First-principles data

Formula, Space group, Case, experiment, Method, Atomic volume [Å³ per atom]
PH2F3, "Imm2, no. 44", -, -, r²SCAN+rVV10, 11.2
BaCu3Te3, "P63/m, no. 176", -, -, r²SCAN+rVV10, 27.6
NiPdO3, "P21/c, no. 14", -, -, r²SCAN+U, 9.9
ordered HgSe0.2S0.8, "P3m1, no. 156", -, -, r²SCAN+rVV10, 26.3
Ga2Al2Sb3As, "P-4m2, no. 115", -, -, r²SCANh, 27.2
Cu3Mo3AsS3, "R-3, no. 148", -, -, r2SCAN, 15.4
AlH2SBr3, P21, -, -, r²SCAN+rVV10, 23.7
VCrAl2, "Fm-3m, no. 225", -, -, r2SCAN, 14.6
YAlTe2Cl2, "P2/c, no. 13", -, -, r2SCAN, 33.7
Pt2HgSb, Pbcm, -, -, r2SCAN, 20.6
ZnAlBiTe, "P3m1, no. 156", -, -, r²SCAN+rVV10, 30.0
Sc3Te4, "R3m, no. 160", -, -, r²SCAN+rVV10, 28.7
In3Ir5S12, "C2/c, no. 15", non-spin-polarized, -, r²SCAN+rVV10, 19.5
FePdP, "Pnma, no. 62", -, -, r2SCAN, 12.6
SrCaB12O8N8, "Pc, no. 7", -, -, HSE06, 10.4
GeS2, "Pmc21, no. 26", -, GeS2 (I-42d): volume 22.88 Å³/atom (diffraction), r²SCAN+rVV10, 23.0